Simulation summary

| Formula | Symmetry | Case | Theory | Remark | Result | expt. |
|---|---|---|---|---|---|---|
| cubic stannic sulfide | Fd-3m | Si_Sn center, dopant: Si, 12.5% | hybrid DFT (HSE06) | - | lattice constant a 10.32 Å; mean distance from the doped site to its 6 nearest neighbours 2.342 Å; change in volume per atom -3.135 % | - |
| rhombohedral CoNi4(10-11) | R-3m | 6.3-Å-thick slab | DFT (r2SCAN) | - | density of states within about 0.2 eV of the Fermi level 1.036 states/eV per atom; spin polarisation near the Fermi level -71.91 %; largest spin moment on one atom 2.024 μB | - |
| CsRbO2Cl | Cm | (010) surface, 9.7 Å film | DFT-PBEsol | doubtful: the reference from which the result counts may be unsound | surface energy 0.15 J/m2 | - |
| tetragonal Ca2AuCu3Ge4 | P-4m2 | neutral Cu_Ge center (site 3 of 3), 30-atom supercell | r²SCAN+SOC | - | density of states within about 0.4 eV of the Fermi level 0.378 states/eV per atom | - |
| trigonal Pt2ZnGe2 | P-3m1 | - | hybrid DFT (HSE06) | doubtful: it includes the strain energy of another functional's geometry | formation energy -0.44 eV/atom | - |
| monoclinic In2Ga4PAs5 | Cm | neutral v_As center (site 3 of 5), 36-atom supercell | hybrid DFT (HSE06) | doubtful | net spin moment of the cell 0.500 μB; largest spin moment on one atom 0.063 μB | - |
| tetragonal MgTa2Pd9 | P4/mmm | Nb_Ta center, site fraction 1/8 | DFT-PBEsol | - | substitution energy 0.27 eV | - |
| ZrTiGe2O8 | P2 | - | DD-r²SCANH | - | calculated widest gap near the Fermi level 4.995 eV; calculated gap between filled and empty levels 4.995 eV | - |
| orthorhombic TaMo3W4B4 | Amm2 | - | DFT-PBEsol | - | formation energy -0.38 eV/atom | - |
| CeNbO4 | I41/a | (001) surface, 5.6 Å film | DFT (r2SCAN) | - | largest spin moment on one atom 0.951 μB | - |
| monoclinic Pb7S2Se2Te3 | C2/m | - | DFT (r2SCAN) | - | calculated widest gap near the Fermi level 0.796 eV; calculated gap between filled and empty levels 0.796 eV | - |
| ZrVSb | - | (100) film, thickness t ≈ 8 Å (ordered-cell indices), P substitution at the outermost Sb sites | DFT-PBEsol | doubtful | calculated band gap 0.00 eV | - |
| trigonal Mn2Co3Ge(10-10) | P-3m1 | 6.9-Å-thick slab | hybrid DFT (HSE06) | doubtful | work function 4.34 eV | - |
| MgCd2SnO4 | Amm2 | neutral Mg interstitial, 32-atom cell, from the pure elements | MS1 | doubtful: it includes the strain energy of another functional's geometry | formation energy -0.46 eV | - |
| tetragonal ordered Ba0.25Sr0.75TaIr | I4mm | - | DFT-PBEsol | - | density of states within about 0.4 eV of the Fermi level 0.788 states/eV per atom; energy of mixing from SrTaIr and BaTaIr in the P4/nmm structure 3.706 meV/atom | - |
| tetragonal La5Ag4Cu(101) | P4/mmm | 10.8-Å-thick slab | DFT-PBEsol | - | work function 3.32 eV | - |
| trigonal TaSn2Pt2Se10 | P-3m1 | neutral Ta_Sn center, 45-atom supercell | MS1 | - | density of states within about 0.4 eV of the Fermi level 0.222 states/eV per atom | - |
| trigonal BiSb5Te9 | P3m1 | - | SCAN0 | - | calculated widest gap near the Fermi level 1.010 eV; calculated gap between filled and empty levels 1.010 eV | - |
| TaMoSe3Te | - | sheet | DFT (r2SCAN) | - | lattice constant a 3.451 Å; lattice constant b 11.90 Å; height between the outermost atoms 3.850 Å | - |
| tetragonal MoSn2 | I4/mcm | Al_Sn center, site fraction 1/16 | r²SCAN-L | - | density of states within about 0.4 eV of the Fermi level 0.510 states/eV per atom | - |
| orthorhombic Ga2B3P5 | Imm2 | - | DD-r²SCANH | - | calculated widest gap near the Fermi level 0.907 eV; calculated gap between filled and empty levels 0.907 eV | - |
| H4CuBO4Cl | P4/n | Ge substituting for B, 1 in 4 | DFT-PBEsol | - | net spin moment of the cell 3 μB; largest spin moment on one atom 0.540 μB | - |
| monoclinic Co3Ga4 | C2/m | - | DFT (r2SCAN) | - | lattice constant a 6.941 Å; lattice constant b 4.004 Å; lattice constant c 6.825 Å; density 8.480 g/cm³; mean distance to the nearest neighbour 2.409 Å; mean distance from Ga to its 11 nearest neighbours 2.609 Å | - |
| monoclinic SrAsH(110) | P21/m | 9.5-Å-thick slab | PET-OMat-S (machine-learned potential) | - | surface energy 0.28 J/m2 | - |
| monoclinic Zr6NbMoC8 | C2/m | P_C center (site 2 of 4), site fraction 1/24 | DFT (r2SCAN) | doubtful: the cells may differ in a second way, such as a distortion that only some of them made, so their differences needn't come from the stated change | density of states within about 0.4 eV of the Fermi level 0.196 states/eV per atom | - |
| cubic YAuCuIn(110) | F-43m | 9.5-Å-thick slab | r²SCAN+SOC | doubtful: it includes the strain energy of another functional's geometry | surface energy 1.14 J/m2 | - |
| monoclinic Pd4CuSn(100) | C2/m | 9.0-Å-thick slab | DFT-PBEsol | doubtful | density of states within about 0.2 eV of the Fermi level 0.415 states/eV per atom | - |
| orthorhombic barium zinc oxysulfide(100) | Pca21 | 6.2-Å-thick slab | HSEsol | doubtful: differences from other cells or methods may come from unequal k-meshes, smearings or other settings | calculated band gap 3.29 eV | bulk BaZnOS (Cmcm): band gap 3.9 eV (powder, diffuse reflectance) |
| cubic Sc4O | Pm-3m | neutral O_i center, O-rich limit, 35-atom supercell | r²SCAN+D3(BJ)-ATM | doubtful: it includes the strain energy of another functional's geometry | formation energy -6.70 eV | - |
| TiPdNi4 | F-43m | In substituting for Pd, 1 in 4 | hybrid DFT (HSE06) | - | density of states within about 0.4 eV of the Fermi level 0.485 states/eV per atom | - |
| tetragonal Ti3InAl2(110) | P4/mmm | 8.1-Å-thick slab | DFT-PBEsol | - | density of states within about 0.2 eV of the Fermi level 1.144 states/eV per atom | - |
| rhombohedral RbLi2YCl6 | R-3 | neutral Y_i center, 40-atom supercell | hybrid DFT (HSE06) | - | calculated widest gap near the Fermi level 4.943 eV; calculated gap between filled and empty levels 1.044 eV; net spin moment of the cell 1 μB; largest spin moment on one atom 0.228 μB | - |